Formula; Symmetry; Case; Functional; Calculated band gap [eV]; expt.
InGa2Al3P6; Cm; -; HSE06@PBE; 2.21; -
Mo3ReS5Te3; Pm; -; rev-vdW-DF2; 0.00; -
monoclinic InSe; C2/m; atomically thin sheet, 1 layer; HSE06@PBE; 2.38; InSe (R3m): optical gap 2.84 eV (nanostructure, 1 layer, 300 K, Photoluminescence)
YAl2N3; Cmc21; -; GW (G0W0@PBE); 3.51; -
InGaAlSb3; Imm2; -; HSE06@PBE; 0.89; -
(100) LaFeSi surface; P4/nmm; 6.1 Å film; r²SCAN+rVV10; 0.00; -
Ga2AlAs3; Imm2; -; PBE0@PBE; 2.04; -
(11-20) α-LiGaO2 surface; -; 5.8 Å film; HSE06@PBE; 4.27; bulk LiGaO2 (orthorhombic, Pna21): band gap 5.6 eV
B12P6As3Bi2Sb; Pm; -; GFN1-xTB (tight binding); 1.11; -
(10-10) dhcp Ag surface; -; 7.4 Å film; SCC-DFTB (tight binding); 0.00; bulk Ag (phase not stated): band gap 0 eV (a metal, no gap)
wurtzite SiC; -; -; PBE; 2.29; band gap 3.3 eV (2H, indirect)
SnPtS2Se2; Pm; atomically thin sheet, 1 layer; HSE06; 1.67; -
SbAsI6; R3; -; LDA; 1.80; -
ZrSn2S3Se3; Cm; atomically thin sheet, 1 layer; PBE0@PBE; 1.91; -
Ta2CrSi6; C222; -; r²SCAN+rVV10; 0.00; -
(11-20) BAlAsBi surface; R3m; 3.9 Å film; HSE06@PBE; 1.73; -